DFT results

Q: What does r²SCAN-L give for BiCu4Pd (space group F-43m) (in the PdCu4Sb lattice)?
A: The density of states within about 0.2 eV of the Fermi energy is 0.390 states/eV per atom.

Q: What does r²SCAN give for Co2SrAs2 (space group I4/mmm)?
A: The net spin moment is 0.3 Bohr magnetons per atom.

Q: What does PBEsol give for BAl3N3P (space group Amm2) (remark: doubtful)?
A: The static εr is 11.

Task: estimate the PBEsol result for AlSiP (space group Cm) (remark: doubtful).
Answer: average high-frequency dielectric constant 10.19 and directionally averaged long-wavelength refractive index 3.192

Task: estimate the SevenNet-0+D3(BJ) (machine-learned potential) result for W4Se3S3Te2 (space group P1).
Answer: bulk modulus B 49 GPa

Task: estimate the MS-B86bl result for LiPdSr2N (space group P4/mmm).
Answer: density of states within about 0.2 eV of the Fermi energy 0.121 states/eV per atom

Task: estimate the r²SCAN result for In4ZnMgO8 (space group F-43m) (-1.5% uniaxial deformation along [111]).
Answer: lattice constant a 8.917 Å, ρ_calc 6.344 g/cm³, avg. NN distance rNN 2.064 Å, shortest O nearest-neighbour distance 2.008 Å, longest O–X distance (X = first-shell neighbor) 2.183 Å and strain averaged over the two transverse directions 0.437 %

Task: estimate the r²SCAN result for NiCo4 (space group Immm) (+2.4% biaxial strain parallel to (100)).
Answer: longest Ni–X distance (X = first-shell neighbor) 2.535 Å and strain along the (100) plane normal -1.382 %

Task: estimate the vdW-DF-C09 result for ordered HfS1.5Se0.5 (space group C2/m) (remark: doubtful: it includes the strain energy of another functional's geometry).
Answer: ΔEf -1.7 eV/atom

Q: What does HSE06 give for AuMoHf2 (space group Fm-3m)?
A: The ΔEf is -0.2 eV/atom.

Q: What does r²SCAN give for AlB2N3 (space group P63mc) (-1.5% biaxial strain parallel to (0001)) (remark: without LO-TO splitting)?
A: The maximum zone-center phonon frequency (no LO-TO splitting) is 1267 cm-1.

Q: What does GW (G0W0@HSE06) give for trigonal NbLiO3 (uniaxial strain ∥ [0001]: +2.4%, transverse dimensions constant)?
A: The theoretical bandgap is 5.6 eV.
In experiments on unstrained NbLiO3 (R3c), the band gap is 4.19 eV (ultraviolet reflectivity).

Q: What does LDA give for Ti3Sn (space group Pm-3n)?
A: The ΔEf is -0.4 eV/atom.

Q: What does rMS-RPBEl give for Li3Au (space group Fm-3m)?
A: The density of states within about 0.2 eV of the Fermi energy is 0.321 states/eV per atom and the average Fermi velocity is 7.514 10⁵ m/s.

Q: What does HSE06 give for Al3Cu2 (space group P-3m1) (+2% uniaxial deformation along [11-20])?
A: The density of states within about 0.2 eV of the Fermi energy is 0.217 states/eV per atom, the E_strain is 2.417 meV/atom and the uniaxial stress (+ tensile, − compressive) is 2.377 GPa.

Q: What does HSE06 give for Ta5Ni (space group P2/m)?
A: The density of states within about 0.4 eV of the Fermi energy is 0.769 states/eV per atom.

Task: estimate the HSE06 result for MgCdO2 (space group R-3m).
Answer: theoretical bandgap 2.9 eV

Task: estimate the LDA result for MgSrSe2 (space group R-3m) (+1% biaxial strain parallel to (0001)).
Answer: atomic volume 24 Å³ per atom

Q: What does LDA give for I (space group P2/c) (remark: without LO-TO splitting)?
A: The maximum zone-center phonon frequency (no LO-TO splitting) is 153 cm-1.
Experimentally, I (Cmce) has a highest zone-centre phonon of 189.3 cm⁻¹ (Raman spectroscopy).

Task: estimate the HSE06 result for Cu2ScMg (space group Fm-3m) (+2% biaxial strain parallel to (111)) (remark: without LO-TO splitting).
Answer: maximum zone-center phonon frequency (no LO-TO splitting) 267 cm-1

Task: estimate the r²SCAN result for SnCdCuAgSeS3 (space group P1).
Answer: ρ_calc 5.084 g/cm³, avg. NN distance rNN 2.401 Å, lattice constant a 5.639 Å, lattice parameter b 5.653 Å, unit-cell parameter c 7.112 Å and average bond length from Se to its 4 closest atoms 2.584 Å

Task: estimate the r²SCAN result for B2 GaCo.
Answer: bulk modulus B 201 GPa

Task: estimate the LDA result for RhKF6 (space group R-3).
Answer: net spin moment 0.2 Bohr magnetons per atom

Task: estimate the r²SCAN result for InB3N4 (space group P-4m2).
Answer: ρ_calc 5.429 g/cm³, avg. NN distance rNN 1.665 Å, lattice constant a 2.726 Å, unit-cell parameter c 8.364 Å and average In-site bond length (4 nearest neighbors) 2.097 Å